C16H18Cu4I4N6 (P-1): theory against experiment

Volume
- calculated, r²SCAN+rVV10: 12.29 Å³/atom
- measured: 12.90 Å³/atom (223 K, diffraction)